Computed values

PBE run on RuMo intermetallic [R-3m] finished: calculated energy gap = 0.00 eV; vs observed: Mo0.5Ru0.5 (alloy): band gap = 0 eV (a metal, no gap)
revPBE run on TiSiC2 [P3m1], +2% uniaxial strain along [1-100], other dimensions held (remark: doubtful: the k-points may have missed a band edge, or a crossing of bands) finished: calculated energy gap = 1.12 eV
LDA run on Mo2CAl [P-6m2], keeping the Mo2CSi lattice finished: calculated energy gap = 0.00 eV
PBE0@PBE run on Zn2SeTe [P-4m2], -3.6% biaxial strain in the (001) plane finished: calculated energy gap = 2.56 eV; vs observed: unstrained ZnSe0.5Te0.5 (alloy, F-43m): band gap = 2.12 eV
GLLB-SC run on SnGeO4 [I-4m2], ε_biax = -4.5% in the (100) plane finished: calculated energy gap = 4.04 eV
r2SCAN run on SrLi intermetallic [Pm-3m] finished: calculated energy gap = 0.00 eV
LDA run on Cs2TeI6 [Fm-3m], at 1 GPa finished: calculated energy gap = 0.71 eV; vs observed: Cs2TeI6 (Fm-3m) at ambient pressure: optical gap = 1.59 eV (UV-vis reflectance)
GFN1-xTB (tight binding) run on wurtzite BP, +1% strain applied along the [0001] axis finished: calculated energy gap = 2.51 eV; vs observed: unstrained BP (phase not stated): band gap = 2.1 eV (approximate value)
HSE06 run on cuprite (Cu2O), P = 16 GPa finished: calculated energy gap = 1.32 eV; vs observed: Cu2O (Pn-3m) at ambient pressure: band gap = 2.17 eV (0 K)
PBEsol run on rutile GeO2, ε_biax = -1.5% in the (001) plane finished: calculated energy gap = 1.77 eV; vs observed: unstrained GeO2 (rutile, P42/mnm): band gap = 4.68 eV (10 K, optical absorption)
HSE06 run on gallium aluminum nitride Ga2AlN3 [I-4m2], ε_biax = -1% in the (001) plane finished: calculated energy gap = 3.81 eV; vs observed: Ga2AlN3 (alloy, P63mc): band gap = 4.09 eV (film, photoluminescence peak)
WC run on lanthanum iron phosphide LaFe2P2 [I4/mmm] finished: calculated energy gap = 0.00 eV; vs observed: band gap = 0 eV (a metal, no gap)